GaAl3 (C2/m), -1.5% biaxial strain in the (001) plane by GGA-PBE => largest Al–ligand distance in the first coordination shell 2.898 Å, ε⊥ (normal to the (001) plane) 2.215 %
orthorhombic CuIn₂ (Cmmm) by LDA => calculated electronic band gap 0.00 eV
BiSbSeTe₂, nanosheet by GGA-PBEsol => average in-plane Young's modulus of the sheet 56.07 N/m
trigonal WMo₂CrN₄ (P3̄m1) by WC => DOS within ~0.2 eV of EF 0.463 states/eV per atom
trigonal Co₂NiIn₃ (P3̄m1) by TPSS => magnetic moment 0.31 μB/atom
α-cristobalite GeO2 (P41212) by PET-OMAD-S (machine-learned potential) => cell volume per atom 14.8 A^3/atom; vs observed: GeO2 (P42/mnm): volume 9.23 Å³/atom (diffraction)
rhombohedral GeTe by AM05 => calculated electronic band gap 0.59 eV; vs observed: optical gap 0.8 eV (crystalline, approximate absorption edge, probably Burstein-shifted above the true gap)
CSiO4 (P63) by GGA-PBE => hole effective mass (harmonic mean over directions) 1.583 mₑ
trigonal GeSiCSn (P3m1), at 4 GPa by GGA-PBEsol => volumetric strain -4.041 %
wurtzite MgTe, -3.6% biaxial strain in (0001), no Poisson relaxation by GGA-PBE => calculated electronic band gap 2.60 eV; vs observed: unstrained MgTe (β, wurtzite, P63mc): band gap 3.49 eV (direct)
monoclinic SnWO₅ (Pm), at 5 GPa by GGA-PBEsol => cell volume per atom 12.3 A^3/atom
CsCl-type LiHg (Pm3̄m) by PW91 => DOS within ~0.2 eV of EF 0.286 states/eV per atom, mean Fermi speed 12.13 10⁵ m/s
monoclinic ordered Si₀.₅Ge₂.₅N₄ (Pm), (010) biaxial strain, ε = +1.5% by GLLB-SC (remark: doubtful) => hole effective mass (harmonic mean over directions) 3.002 mₑ
hexagonal KSr₂AsI₂ (P6̄m2) by GGA-PBE => calculated electronic band gap 1.07 eV
hexagonal WReS₂Se₂ (P6̄m2) by SCAN => magnetic moment 0.10 μB/atom
monoclinic Cu₃In₂AlO₆ (C2/m) by HSE => calculated smallest direct gap 2.864 eV
TiWSi4 (Amm2), +0.8% biaxial strain in the (001) plane by GGA-PBE => calculated electronic band gap 0.00 eV
trigonal ordered Ga₀.₇₅In₀.₂₅P (P3m1) by GGA-PBEsol => calculated electronic band gap 0.83 eV
monoclinic PdNi₃Ag₂Sn₂ (Pm) by SevenNet-0 (machine-learned potential) => cell volume per atom 15.6 A^3/atom
orthorhombic ordered Hf₀.₅Zr₀.₅N (Pmma), -3.6% biaxial strain in (010), no Poisson relaxation by r²SCAN => mean nearest-neighbour distance 2.197 Å, shortest bond length from Zr to its first coordination sphere 2.198 Å, largest Zr–ligand distance in the first coordination shell 2.234 Å
NbW2Mo3C6 (P3m1), +1.5% uniaxial strain along [11-20] by r²SCAN => average strain perpendicular to the loading direction -0.374 %
monoclinic YScSi₂O₇ (C2/c), C2-ordered, unlike-pair fraction 33% by GGA-PBEsol => CBM effective mass 2.47 mₑ
trigonal Ga₃P₂Sb (P3m1) by PBE+D3(BJ) (remark: doubtful: the k-mesh, or the interpolation on it, may be too coarse) => isotropic shear modulus μ (Hill approximation) 29.87 GPa, polycrystalline Young's modulus (Hill) 78.39 GPa, elastic modulus C11 108.8 GPa, elastic modulus C12 61.87 GPa, Hill-averaged Poisson ratio 0.312, hardness (Vickers, empirical estimate) 4.510 GPa
rhombohedral Li₃Hf₂Ir₃B (R3m) by WC (remark: doubtful: it includes the strain energy of another functional's geometry) => enthalpy of formation -0.40 eV atom⁻¹